Computed values

Compound  Space group  System  Functional  Remark  Result  experiment
trigonal Ag2ReCl6  P-31m, trigonal  -  HSE06 hybrid DFT  -  calculated least direct gap 2.60 eV  -
LiNiPd2  P4/mmm  -  r2SCAN meta-GGA  -  bulk modulus 114 GPa  -
monoclinic SrCeMnCrO6  P21, monoclinic  -  r²SCAN+U  -  energy of formation -2.87 eV per atom  -
B2 BaSe  -  -  r²SCAN+rVV10  -  shear modulus 23 GPa; Young's modulus 59 GPa  -
monoclinic TcAs4  Cc, monoclinic  -  r2SCAN meta-GGA  -  calculated band gap 0.34 eV  -
antifluorite Ca2Si  -  -  diffusion Monte Carlo on cohesion (with LDA's fixed nodes)  -  cohesive energy by diffusion Monte Carlo 3.28 eV per atom  -
triclinic BaFeTe3  P1, triclinic  -  r2SCAN meta-GGA  -  density 5.58 g/cm³; energy above competing phases 75 meV/atom; cohesive energy 3.54 eV/atom  -
Sr7LaSc2V6O24  C2/m  -  r2SCAN meta-GGA  -  volume 11.8 Å³ per atom  -
Ga2CrTe4  P-3m1  -  r²SCAN+rVV10  -  calculated band gap 0.00 eV  -
Sn7Ge3  Imm2  -  r2SCAN meta-GGA  -  energy of formation 0.03 eV per atom  -
YRuVO6  P-1  -  r2SCAN meta-GGA  -  net moment 0.00 μB per atom  -
hexagonal In2Te3  P61, hexagonal  -  r²SCAN+rVV10  -  shear modulus 12 GPa; Young's modulus 30 GPa  -
Au2RuO6  Ccce  -  r2SCAN meta-GGA  -  volume 13.9 Å³ per atom  -
monoclinic ordered CuI0.75Br0.25  Cm, monoclinic  (40-1) face  r2SCAN meta-GGA  -  surface energy 0.03 J/m²  -
triclinic CuMg4V2O10  P1, triclinic  -  HSE06 hybrid DFT  -  calculated least direct gap 3.01 eV; density 3.75 g/cm³  -
monoclinic Zn2BeIn4Te9  C2, monoclinic  -  r²SCAN+rVV10  -  bulk modulus 34 GPa  -
orthorhombic HBO2  Iba2, orthorhombic  -  r²SCAN+rVV10  -  volume 6.8 Å³ per atom  HBO2 (P21/c): volume = 8.87 Å³/atom (diffraction)
orthorhombic LaV3SiBi  Pmmn, orthorhombic  -  r2SCAN meta-GGA  -  density 7.04 g/cm³; energy above competing phases 87 meV/atom; cohesive energy 4.84 eV/atom; states at Fermi level 0.52 per eV per atom  -
rhombohedral SrTiO2  R-3, rhombohedral  -  r²SCAN+U  -  volume 14.2 Å³ per atom  -
CuSiO3  Pnma  -  r²SCAN+U  -  net moment 0.00 μB per atom  -
orthorhombic FrFe2Cl7  Pnma, orthorhombic  -  r²SCAN+U  -  density 3.32 g/cm³; energy above competing phases 32 meV/atom  -
tetragonal Ga6AlAs7  I-4m2, tetragonal  -  HSE06, with r²SCAN's spin-orbit correction  -  calculated band gap in the cell 1.42 eV  -
monoclinic SrNiP2O7  P21/c, monoclinic  -  r²SCAN+U  -  energy of formation -2.62 eV per atom  -
triclinic Ir2O3F  P-1, triclinic  -  r2SCAN meta-GGA  -  energy of formation -0.99 eV per atom  -
NO2  P1  -  rev-vdW-DF2  -  volume 13.1 Å³ per atom  NO2 (P21/c): volume = 13.54 Å³/atom (228 K, diffraction)
trigonal CoInSn2  P-3m1, trigonal  -  r2SCAN meta-GGA  -  energy of formation 0.05 eV per atom  -
tetragonal Ti3W6Co  P4/mmm, tetragonal  -  r2SCAN meta-GGA  -  shear modulus 107 GPa; Young's modulus 278 GPa  -
tetragonal YZrMn2C2  P-4m2, tetragonal  -  r²SCAN+rVV10  -  volume 15.3 Å³ per atom  -
monoclinic Ga4O3  C2/m, monoclinic  -  r2SCAN meta-GGA  -  energy of formation -1.43 eV per atom  -
rhombohedral Y2Fe5Co12  R-3m, rhombohedral  -  r2SCAN meta-GGA  -  volume 12.9 Å³ per atom  -
cubic perovskite SrCrO3  -  -  r2SCAN meta-GGA  -  energy of formation -2.68 eV per atom  -
monoclinic CoNiIr3In2  Pm, monoclinic  -  r2SCAN meta-GGA  the magnetic order is undecided  net moment 0.46 μB per atom  -